Simulation summary

* Si4GeCSn2 (Cm, no. 8), +1.5% biaxial strain in the (001) plane: DFT-r2SCAN density of states within about 0.2 eV of the Fermi energy 0.081 states/eV per atom, energy relative to the unstrained structure 4.720 meV atom⁻¹, average of the two in-plane principal stresses (tension taken as positive) 2.432 GPa
* PbSiGe2 (R3m, no. 160), -2% biaxial strain in the (11-20) plane: DFT-PBEsol density of states within about 0.2 eV of the Fermi energy 0.132 states/eV per atom
* anti-NiAs-type NbN: DFT-PBE density of states within about 0.2 eV of the Fermi energy 0.205 states/eV per atom, mean Fermi velocity ⟨v_F⟩ 4.487 10⁵ m/s, Voigt–Reuss–Hill shear modulus 195.1 GPa, polycrystalline Young's modulus (Hill) 485.5 GPa, elastic tensor component C11 575.9 GPa, elastic tensor component C12 211.4 GPa [experiment: NbN (hexagonal epsilon-NbN, P63/mmc): shear modulus 200.5 GPa (ceramic, 300 K, ultrasonic interferometry); NbN (hexagonal): Young's modulus 480 GPa]
* Pt2Si (P63/mmc, no. 194), at 8 GPa: r2SCAN+rVV10 density of states within about 0.2 eV of the Fermi energy 0.383 states/eV per atom
* In2O (Pn-3m): WC density of states within about 0.2 eV of the Fermi energy 0.550 states/eV per atom, elastic tensor component C11 66.40 GPa, elastic tensor component C12 45.61 GPa, elastic tensor component C44 -12.36 GPa
* Si4C (C2/m, no. 12), at 6 GPa: GFN1-xTB (tight binding) density of states within about 0.2 eV of the Fermi energy 0.218 states/eV per atom
* NbMo (Cmmm, no. 65), -1.5% biaxial strain in the (100) plane: DFT-PBE density of states within about 0.2 eV of the Fermi energy 0.626 states/eV per atom, mean Fermi velocity ⟨v_F⟩ 7.587 10⁵ m/s, energy relative to the unstrained structure 9.599 meV atom⁻¹, average of the two in-plane principal stresses (tension taken as positive) -6.297 GPa
* AgIn (P-3m1), +1% biaxial strain in the (0001) plane: DFT-PBEsol (remark: doubtful: the k-mesh, or the interpolation on it, may be too coarse) density of states within about 0.2 eV of the Fermi energy 0.361 states/eV per atom, mean Fermi velocity ⟨v_F⟩ 9.471 10⁵ m/s
* Ti3HfCN3 (Amm2, no. 38), +2.25% biaxial strain in the (100) plane: DFT (LDA) density of states within about 0.2 eV of the Fermi energy 0.377 states/eV per atom
* V2Co3Cu3 (C2/m), -3% uniaxial strain along [001]: DFT-PBEsol density of states within about 0.2 eV of the Fermi energy 0.632 states/eV per atom, energy relative to the unstrained structure 4.965 meV atom⁻¹
* ordered ReS0.5Se1.5 (P3m1, no. 156): r2SCAN+rVV10 density of states within about 0.2 eV of the Fermi energy 0.690 states/eV per atom
* C15 NbCo2, -2% biaxial strain in the (001) plane: DFT-PBE density of states within about 0.2 eV of the Fermi energy 1.601 states/eV per atom, energy relative to the unstrained structure 12.59 meV atom⁻¹, average of the two in-plane principal stresses (tension taken as positive) -7.935 GPa
* Pb3Si (P3m1, no. 156): DFT-PBEsol density of states within about 0.2 eV of the Fermi energy 0.336 states/eV per atom
* AuGaS2 (P3m1, no. 156), on the lattice of InGaS2: PBE+D3(BJ) density of states within about 0.2 eV of the Fermi energy 0.589 states/eV per atom
* Fe5Pt3Ni2 (P4/mmm, no. 123): DFT-PBEsol density of states within about 0.2 eV of the Fermi energy 0.699 states/eV per atom, spin polarisation near the Fermi level -45.29 %, largest on-site spin moment 2.762 μ_B
* CoNiGe2 (Pmc21, no. 26), +1% uniaxial strain along [010]: DFT-PBE density of states within about 0.2 eV of the Fermi energy 0.342 states/eV per atom
* AgCuH2O2 (P-4m2): DFT-PBE density of states within about 0.2 eV of the Fermi energy 0.176 states/eV per atom
* PtAl5 (P4/mmm, no. 123), on the lattice of NiAl5: DFT-PBEsol density of states within about 0.2 eV of the Fermi energy 0.376 states/eV per atom
* ordered NbSe0.5S0.5 (P-6m2, no. 187): DFT-PBEsol density of states within about 0.2 eV of the Fermi energy 0.716 states/eV per atom, mean Fermi velocity ⟨v_F⟩ 4.672 10⁵ m/s
* ZnNiTe2 (P-3m1, no. 164): DFT (LDA) density of states within about 0.2 eV of the Fermi energy 0.581 states/eV per atom, mean Fermi velocity ⟨v_F⟩ 6.133 10⁵ m/s
* FeTe, sheet, on the lattice of FeSe: WC (remark: doubtful) density of states within about 0.2 eV of the Fermi energy 0.587 states/eV per atom, spin polarisation near the Fermi level 10.37 %
* CdAsTe3 (C2/m, no. 12), -1% biaxial strain in the (001) plane: rev-vdW-DF2 (remark: doubtful) density of states within about 0.2 eV of the Fermi energy 0.218 states/eV per atom
* LiCu2 (P6/mmm, no. 191): DFT-PBE density of states within about 0.2 eV of the Fermi energy 0.298 states/eV per atom
* NiCu (Cmmm): DFT-PBEsol (remark: doubtful) density of states within about 0.2 eV of the Fermi energy 0.871 states/eV per atom
* AgGaOTe (R3m, no. 160), at 8 GPa: PBE+D3 density of states within about 0.2 eV of the Fermi energy 0.383 states/eV per atom
* ordered Ba0.5Sr0.5PbO3 (P4/mmm, no. 123): DFT-r2SCAN (remark: doubtful) density of states within about 0.2 eV of the Fermi energy 0.067 states/eV per atom
* ScRuB (P-62m, no. 189): DFT-PBE density of states within about 0.2 eV of the Fermi energy 0.772 states/eV per atom
* ordered PbSi0.5Ge1.5 (P3m1, no. 156): r2SCAN+rVV10 density of states within about 0.2 eV of the Fermi energy 0.111 states/eV per atom
* fcc Ag: DFT-PBEsol density of states within about 0.2 eV of the Fermi energy 0.263 states/eV per atom, mean Fermi velocity ⟨v_F⟩ 14.21 10⁵ m/s, melting temperature 1179 K [experiment: melting point 1235 K (fcc)]
* ordered CdCuS1.5Se0.5 (Cm, no. 8): DFT-PBEsol density of states within about 0.2 eV of the Fermi energy 0.515 states/eV per atom
* GdZnTl (P63/mmc), +0.8% biaxial strain in the (0001) plane: DFT-PBEsol (remark: doubtful) density of states within about 0.2 eV of the Fermi energy 0.579 states/eV per atom, spin polarisation near the Fermi level -31.12 %, energy relative to the unstrained structure 1.095 meV atom⁻¹
* Ni (Fm-3m): DFT-PBEsol density of states within about 0.2 eV of the Fermi energy 1.643 states/eV per atom, mean Fermi velocity ⟨v_F⟩ 2.885 10⁵ m/s, spin polarisation near the Fermi level -79.76 %, Voigt–Reuss–Hill shear modulus 107.5 GPa, polycrystalline Young's modulus (Hill) 278.5 GPa, elastic tensor component C11 315.4 GPa [experiment: shear modulus 75.8 GPa (fcc), Young's modulus 200 GPa (fcc, 298 K), C11 261.2 GPa (0 K)]